DFT results

compound, space group, method, remark, energy of formation [eV per atom], experiment
Fe2 P1, "P-62m, #189", r2SCAN, -, -0.3, formation enthalpy = -39 kcal/mol (298 K)
Pb7Bi4Se13, C2/m, r2SCAN+D3, -, -0.6, -
orpiment (As2S3), "P21/c, #14", rev-vdW-DF2, -, -0.2, "formation enthalpy = -91.6 kJ/mol (orpiment, 298.15 K)"
K3SmAs2S8, C2/c, RPBE, -, -0.9, -
Sr-åkermanite (Sr2MgSi2O7), "P-421m, #113", r2SCAN+D4, -, -3.3, formation enthalpy = -921.74 kcal/mol (298 K)
cubic Hf3N4, -, revPBE+D3, -, -1.6, -
natalyite (NaVSi2O6), -, PBE+U, -, -2.8, -
thenardite (Na2SO4), Fddd, HSEsol, -, -2.0, formation enthalpy = -1384.5 kJ/mol (298 K)
Ca1 N2 Zn2, "P-3m1, #164", r2SCAN, -, -0.5, -
rock-salt SnTe, Fm-3m, revPBE+D3, -, -0.3, "formation enthalpy = -14.5 kcal/mol, or -0.314 eV/atom (298 K)"
grossite CaAl4O7, -, HSE06, -, -3.2, formation enthalpy = -4025.8 kJ/mol (298 K)
In4 Te3, "Pnnm, #58", RPBE, -, -0.3, "formation enthalpy = -235.5 kJ/mol, or -0.3487 eV/atom (powder, 298.15 K, bomb calorimetry of the reaction with Te to InTe)"
B2 ZrCo, -, vdW-DF3-opt2, -, -0.3, "formation enthalpy = -0.371 eV/atom (298 K, direct synthesis calorimetry)"
Cd1 Cs1 Te3 Tm1, "Cmcm, #63", LAK, -, -1.2, -
Au1 I1, "P42/ncm, #138", MS2, -, 0.0, "formation enthalpy = 0 eV/atom (powder, 298.15 K, evaluated thermochemical table)"
spinel FeCr2S4, "Fd-3m, #227", vdW-DF2, -, -0.8, "formation enthalpy = -566.8 kJ/mol (daubreelite, 298.15 K)"
Se4 Sn2 Sr1, "Fdd2, #43", r2SCANh, it relaxed far from the starting structure, -1.0, -
Ru2TiGe, Fm-3m, r2SCAN0, -, -1.1, -
Cd4As2I3, Pa-3, r2SCAN0, -, -0.5, -
CsInCl3, I4/m, HSEsol, -, -1.6, -
chalcopyrite ZnSiAs2, I-42d, B3LYP, -, -0.3, formation enthalpy = -92.9 kJ/mol
cubic Tl2Cd2(SO4)3, -, rev-vdW-DF2, -, -1.4, -
Li1 O8 V3, "P21/m, #11", PBE+U, -, -2.4, -
Rb2Zn3(SeO3)4, P21/c, HSE06+D3, -, -1.3, -